| compound | symmetry | case | functional | remark | result | measured |
|---|---|---|---|---|---|---|
| AlInN5Y3 | R3m, No. 160 | on the lattice of Sc3InAlN5 | DFT (r2SCAN) | - | directionally averaged hole effective mass (harmonic mean) 0.674 m_0 | - |
| Co4NaO8Y | F-43m, No. 216 | - | DFT (r2SCAN) | doubtful | directionally averaged hole effective mass (harmonic mean) 6.730 m_0 | - |
| Al2LaLuO6 | Imm2, No. 44 | - | r²SCAN+rVV10 | doubtful | directionally averaged hole effective mass (harmonic mean) 1.028 m_0 | - |
| pyrite platinum pernitride | - | -1.5% biaxial strain in the (111) plane, other dimensions held | DFT (LDA) | - | directionally averaged hole effective mass (harmonic mean) 0.287 m_0; strain energy Es 11.20 meV atom⁻¹; average in-plane stress (tensile positive) -13.12 GPa | - |
| CH7Ga3O | P-1 | - | r²SCAN+D3(BJ) | doubtful | directionally averaged hole effective mass (harmonic mean) 1.020 m_0 | - |
| Al2As5GaIn3P | Cm, No. 8 | - | PBEsol+D3(BJ) | - | directionally averaged hole effective mass (harmonic mean) 0.102 m_0 | - |
| Zr3TeSeS4 | - | sheet | DFT (LDA) | - | directionally averaged hole effective mass (harmonic mean) 0.208 m_0 | - |
| yttrium oxybromide | P4/nmm, No. 129 | on the lattice of SbOBr | rev-vdW-DF2 | - | directionally averaged hole effective mass (harmonic mean) 0.997 m_0 | - |
| zirconium trisulfide | P21/m, No. 11 | -1.5% uniaxial strain along [001] | r²SCAN+D3(BJ) | doubtful | directionally averaged hole effective mass (harmonic mean) 1.450 m_0 | unstrained ZrS3 (P21/m): hole mass 0.87 m_e (along b, nano-ARPES) |
| C4H5N3O5 | P-1 | - | SOGGA | doubtful | directionally averaged hole effective mass (harmonic mean) 3.608 m_0 | - |
| O6Sb2Se | Ccce, No. 68 | - | SCAN | - | directionally averaged hole effective mass (harmonic mean) 1.334 m_0; median photon energy of the optical transitions 6.175 eV | - |
| ordered Ba0.5Sr0.5Cl2 | P4/mmm, No. 123 | +1.6% biaxial strain in the (110) plane | TASK | - | directionally averaged hole effective mass (harmonic mean) 1.241 m_0 | - |